Calculated properties

crystal; symmetry; system; method; result; observed
monoclinic Fe₂Ni₂PdAs₄; P2₁/m; -; r2SCAN+rVV10; formation enthalpy -0.16 eV per atom; -
Mg3HfO5; C2/m; no spin; r2SCAN; "theoretical density 5.48 g/cm3; cohesive energy per atom 5.97 eV per atom"; -
orthorhombic Sr₂MgP₂; Cmc2₁; -; HSE06; theoretical Eg^dir 2.21 eV; -
MnHf(BO3)2; R-3; double counting: following, bands: pbesol, kelvin: 600; PBEsol+DMFT at 600 K, paramagnetic; "DMFT band gap in the paramagnetic phase 4.8 eV; maximum persistent local magnetic moment along one axis in the paramagnetic state (DMFT) 4.88 μB; largest single-axis instantaneous local moment from dynamical mean-field theory 4.89 μB"; -
orthorhombic Ga₂O₃; Cmc2₁; -; r2SCAN+rVV10; "modulus of elasticity in shear 32 GPa; Young's modulus 80 GPa"; "Ga2O3 (C2/m): shear modulus = 79.9 GPa (single crystal, resonant ultrasound spectroscopy); Ga2O3 (β, C2/m): Young's modulus = 228 GPa (298 K, Voigt average of measured single-crystal stiffnesses)"
rhombohedral NaCa₂Se; R3̄m; -; r2SCAN; V/N 35.1 Å^3/atom; -
monoclinic Co₂ClF₃; P2/m; -; r2SCAN+U+rVV10; V/N 13.3 Å^3/atom; -
(103) tetragonal MnPt₂ surface; I4/mmm; -; r2SCAN; E_vac − EF 5.07 eV; -